Simulation summary

formula; symmetry; experiment; method; result
Ta2K3AsSe11; Cc; -; r2SCAN0; "cell parameter a 15.010 Å; b 13.192 Å; unit-cell parameter c 10.060 Å; crystallographic angle β 100.08 degrees"
alpha-Bi2Te3; -; -; r2SCAN+rVV10; highest vibrational frequency at Γ including longitudinal-transverse optical splitting 146 cm-1
Cu; Fm-3m; volume 11.81 Å³/atom (diffraction); SCAN; average volume per atom 11.3 Å³ per atom
NaI; Fm-3m; static permittivity 7.28 (NaCl structure, 288 K, at 1 MHz); r2SCAN+rVV10; static k value 6.5
AlTa4C3 MAX phase; -; -; HSE06+D3; "stiffness matrix element C33 499 GPa; stiffness matrix element C44 169 GPa; stiffness matrix element C66 190 GPa"
Sb2O5; C2/c; formation enthalpy -971.9 kJ/mol (298 K); PET-OMATPES (a learned potential that was trained on r2SCAN), at its own relaxed structure and not DFT's; formation energy -1.44 eV/atom
cubic Sc2O3; Ia-3; band gap 6.0 eV (approximate); B3LYP; computed E_g 5.93 eV
Au2Hf; I4/mmm; a = 3.52 Å (MoSi2 type); PBEsol; "cell parameter a 3.523 Å; unit-cell parameter c 8.659 Å"
cubic perovskite ZrCaO3; -; -; revTPSS; computed E_g (direct) 3.77 eV
Cs2Ba3P4O14; P2_12_12_1; -; PBE0; computed E_g 7.27 eV
TaTl3S4; I-43m; a = 7.67 Å (diffraction); optB86b-vdW; cell parameter a 7.672 Å
In4Ba5Te4S7; Imm2; volume 31.43 Å³/atom (293 K, diffraction); r2SCAN+D4; average volume per atom 31.9 Å³ per atom